Computed values

Within PBEsol, hexagonal ordered Na0.5Li0.5O (P-6m2, No. 187) is found to have an enthalpy of formation of -1.1 eV/atom.
Within PET-OMat-S (machine-learned potential), tetragonal AgCu2Ir (P4/mmm, No. 123) (at 10 GPa) is found to have a V/N of 13 Å³/atom.
Within Stillinger-Weber (force field), Cd4ZnS2Se3 (Imm2) is found to have a frequency of the lowest Γ-point optical mode (negative values denote imaginary frequencies) of 68.48 cm⁻¹.
tetragonal AuC2Rb (P4/mmm, No. 123) (-4.5% uniaxial strain along [001]) was studied in vdW-DF-cx, where its V/N equals 25 Å³/atom.
orthorhombic PtRu2Sc3 (Cmmm, No. 65) was studied in r2SCAN, where its enthalpy of formation equals -0.9 eV/atom.
Within PET-MAD-S 1.6 (machine-learned potential), trigonal Ba2RaSe3 (P-3m1, No. 164) is found to have a maximum phonon frequency at Γ (simulation cell) of 160.6 cm⁻¹.
Within HSE06, ScAuS2 (R3m) is found to have an enthalpy of formation of -1.2 eV/atom.
Within PBEsol, trigonal Ca2MnO3 (P-3m1, No. 164) is found to have an enthalpy of formation of -2.4 eV/atom.
Within LDA, trigonal NbS2Se3Sn3 (P3m1, No. 156) is found to have an electronic density of states near the Fermi level (within about 0.2 eV) of 0.356 states/eV per atom.
BaMg3Te4 (P63/mmc) was studied in SevenNet-0 (machine-learned potential), where its second-order elastic constant C44 equals 20.12 GPa, its Poisson's ratio ν_H in the Hill approximation equals 0.300, its longitudinal wave velocity of the polycrystalline aggregate equals 3.702 km s⁻¹, its transverse elastic wave velocity in the polycrystal equals 1.978 km s⁻¹ and its Debye temperature Θ_D from the average sound velocity equals 210.7 K.
Within HSE06, fluorite-type F2Sr (started as fluorite) is found to have a theoretical electronic band gap of 9.0 eV.
Within r2SCAN, monoclinic Cd3PbS4 (Cm, No. 8) (+1% biaxial strain in the (100) plane) is found to have a ΔE vs. the undeformed cell of 1.203 meV atom⁻¹ and an average in-plane stress (tensile positive) of 0.729 GPa.
Within HISS, cubic Cu4InLu (F-43m, No. 216) (remark: without LO-TO splitting) is found to have a maximum zone-center phonon frequency (no LO-TO splitting) of 272 cm⁻¹.
cubic ordered Ba0.25Sr0.75Te (Pm-3m, No. 221) was studied in vdW-DF-cx, where its enthalpy of formation equals -1.8 eV/atom.
Within r2SCAN+SOC, tetragonal Si4TiZn2Zr (P4mm, No. 99) (on the lattice of ZrTiCu2Si4) is found to have an electronic density of states near the Fermi level (within about 0.2 eV) of 0.309 states/eV per atom.
Mn5NiSn2N2 (I4/mmm) was studied in PBEsol (remark: doubtful), where its total magnetic moment per atom equals 0.5 μB/atom.
rhombohedral Ir4P4STe3 (R3, No. 146) (+1.5% biaxial strain in the (0001) plane) was studied in PBEsol, where its ΔE vs. the undeformed cell equals 7.069 meV atom⁻¹ and its average in-plane stress (tensile positive) equals 4.212 GPa.
Ti2SiGeTe2 (P-4m2) was studied in LDA (remark: doubtful: it includes the strain energy of another functional's geometry), where its excess enthalpy over a mechanical mixture of P4/nmm TiGeTe and P4/nmm TiSiTe equals 8.727 meV atom⁻¹.
tetragonal As2In4PSb (I-4, No. 82) was studied in GFN1-xTB (tight binding), where its V/N equals 29 Å³/atom.
Within v2-sregTM, monoclinic ordered GaP0.5Sb0.5 (Cm, No. 8) is found to have a theoretical electronic band gap of 0.6 eV.
Within SevenNet-l3i5 (machine-learned potential), tetragonal ordered Fe2Sb0.25As0.75 (I4mm, No. 107) (remark: doubtful: it relaxed to a cell whose proportions differ from the given one's by over 8%) is found to have a V/N of 13 Å³/atom.
rhombohedral AlInS3 (R3c, No. 161) (-4.5% uniaxial strain along [0001]) was studied in r2SCAN, where its cell length a equals 6.391 Å, its c-axis lattice parameter equals 16.16 Å, its calculated density equals 4.149 g/cm3, its mean nearest-neighbor separation equals 2.415 Å, its minimum distance from Al to its nearest neighbors equals 2.387 Å and its longest Al–X distance (X = first-shell neighbor) equals 2.475 Å.
Within r2SCAN, monoclinic CdSe2Te2Zn3 (Pm, No. 6) (-1.2% biaxial strain in the (010) plane) is found to have a ΔE vs. the undeformed cell of 2.409 meV atom⁻¹ and an average in-plane stress (tensile positive) of -1.195 GPa.
AuSeCl (P-1) was studied in optPBE-vdW, where its V/N equals 28 Å³/atom.
Within HSE06, orthorhombic S2Si (Pnnm, No. 58) is found to have a V/N of 17 Å³/atom. In the lab, S2Si (I-42d) shows a volume of 21.34 Å³/atom (diffraction).
Within MACE-MPA-0 (machine-learned potential), rhombohedral BeHg4SSe4 (R3m, No. 160) is found to have a V/N of 27 Å³/atom.
rock-salt YN (Fm-3m) (-1.5% uniaxial strain along [001]) was studied in TM, where its V/N equals 14 Å³/atom. As measured, unstrained YN (Fm-3m) has a volume of 14.50 Å³/atom (diffraction).
Within HSEsol, monoclinic CuGa2LiS2Se2 (C2, No. 5) is found to have a longitudinal wave velocity of the polycrystalline aggregate of 4.744 km s⁻¹, a transverse elastic wave velocity in the polycrystal of 2.538 km s⁻¹ and a Debye temperature Θ_D from the average sound velocity of 309.5 K.
monoclinic SSe3Te4W4 (Cm, No. 8) was studied in SCAN (remark: doubtful), where its conduction-band effective mass equals 0.55 m₀.
Within LDA, Na3Ir3Se5S (Cm) (remark: doubtful: it includes the strain energy of another functional's geometry) is found to have an enthalpy of formation of -0.6 eV/atom.
Within LDA, Rb2AsPS4 (P1) is found to have an isotropic shear modulus μ (Hill approximation) of 7.07 GPa, a Young's modulus E in the Hill approximation of 18.64 GPa, a maximum phonon frequency at Γ (simulation cell) of 548.0 cm⁻¹, a Poisson's ratio ν_H in the Hill approximation of 0.318, a longitudinal wave velocity of the polycrystalline aggregate of 2.995 km s⁻¹ and a transverse elastic wave velocity in the polycrystal of 1.546 km s⁻¹.
Within PBEsol, rhombohedral Al2As2Ca (R-3m, No. 166) is found to have a frequency of the lowest Γ-point optical mode (negative values denote imaginary frequencies) of 87.74 cm⁻¹, a mean κ_lat (T = 300 K) of 12.09 W m⁻¹ K⁻¹, a 300 K lattice thermal conductivity (LTC) transverse to the c axis of 12.68 W m⁻¹ K⁻¹, a κ_ph ∥ c at 300 K of 10.93 W m⁻¹ K⁻¹ and a Tr(κ_L)/3 at 300 K with zero isotopic mass variance of 12.14 W m⁻¹ K⁻¹.